{"formula": "TaWMo2Se8", "sg": "Cm", "case": "+0.75% uniaxial strain along [010]", "xc": "PBE+D3(BJ)", "longest Ta bond length in the first coordination shell [Å]": 2.568, "mean transverse strain ε_trans [%]": -0.136}
{"formula": "trigonal SnSSe", "sg": "No. 156", "case": "P3m1 atomic arrangement with 20% mixed pairs", "xc": "r2SCAN+D3(BJ)", "a [Å]": 3.743, "c [Å]": 30.42, "density [g/cm³]": 5.168, "average nearest-neighbor distance ⟨d_NN⟩ [Å]": 2.638}
{"formula": "trigonal AgPtRu2", "sg": "No. 156", "xc": "WC", "DOS within ~0.4 eV of E_F [states/eV per atom]": 0.708}
{"formula": "hexagonal CdTe", "sg": "No. 194", "xc": "GGA-PBE", "mean carrier speed at the Fermi energy [10⁵ m/s]": 4.543, "VRH shear modulus G [GPa]": 7.47, "Hill-averaged Young's modulus [GPa]": 21.25, "total energy per atom referenced to the wurtzite (B4) structure [meV atom⁻¹]": 199.1, "ν_VRH": 0.423, "longitudinal sound speed in the polycrystalline material [km s⁻¹]": 2.861, "experiment": "CdTe (F-43m): shear modulus 14.2 GPa; CdTe (zincblende, F-43m): Young's modulus 37 GPa, Poisson's ratio 0.41, longitudinal speed of sound 3.4 km/s (300 K)"}
{"formula": "Sc4Se3Te3", "sg": "C2", "xc": "PET-OMAD-S (machine-learned potential)", "frequency of the lowest Γ-point optical mode (negative values denote imaginary frequencies) [cm⁻¹]": 70.15}
{"formula": "monoclinic VLi2NaF6", "sg": "No. 14", "xc": "r²SCAN", "magnetic moment per atom [μB/atom]": 0.20}
{"formula": "delta-HfN", "case": "ε_biax = +1.5% in the (001) plane", "xc": "LDA", "cell volume per atom [Å3/atom]": 11.4, "experiment": "unstrained HfN (Fm-3m): volume 11.53 Å³/atom (diffraction)"}
{"formula": "monoclinic Al2GaInAsSb3", "sg": "No. 6", "case": "[010] axis strained uniaxially by +1%", "xc": "MACE-MPA-0 (machine-learned potential)", "elastic strain energy [meV atom⁻¹]": 0.540, "uniaxial stress σ (positive in tension) [GPa]": 0.586}
{"formula": "SnSiO4", "sg": "C2", "case": "+2.4% biaxial strain in the (010) plane, other dimensions held", "xc": "HSE06@PBE", "theoretical bandgap [eV]": 4.03}
{"formula": "MgCrO4", "sg": "I41/amd", "xc": "RPBE", "hole effective mass m_h* harmonically averaged over directions [m₀]": 3.709}
{"formula": "Mo2SeS3", "case": "free-standing 2D crystal, -1.2% uniaxial strain along the shortest lattice vector", "xc": "Stillinger-Weber (force field)", "elastic strain energy [meV atom⁻¹]": 1.271, "σ_2D (uniaxial, tensile positive) [N/m]": -1.179}
{"formula": "MnNi2Sb", "sg": "P4/mmm", "case": "P4/mmm order with 67% unlike pairs", "xc": "LDA", "magnetic moment per atom [μB/atom]": 0.66, "experiment": "MnNi2Sb (Fm-3m): saturation moment per atom 0.805 μB (low-temperature magnetization)"}